formula & symmetry & case & theory & volume [Å³/atom] & experiment \\
\hline
molybdenum telluride (MoTe2) & P-6m2 & - & rev-vdW-DF2 & 29 & MoTe2 (P63/mmc): volume = 24.96 Å³/atom (diffraction) \\
lanthanum iodide (LaI3) & Cmcm & - & rVV10 & 39 & - \\
TiIn intermetallic & Pmma & - & TPSS & 19 & - \\
MgTaPd6 intermetallic & P4/mmm & - & HSE06 & 15 & - \\
wurtzite BP & - & +1.5% biaxial strain in the (10-10) plane & r²SCAN0 & 12 & unstrained BP (F-43m): volume = 11.77 Å³/atom (diffraction) \\
PdAuNiIn intermetallic & Pmmm & - & MS-B86bl & 15 & - \\
LaZr2Ir2 intermetallic & I4/mmm & at 3 GPa & HSE06 & 22 & - \\
TaS2 & R-3m & -0.8% uniaxial strain along [1-100] & rVV10 & 20 & unstrained TaS2 (Fmm2): volume = 35.06 Å³/atom (diffraction) \\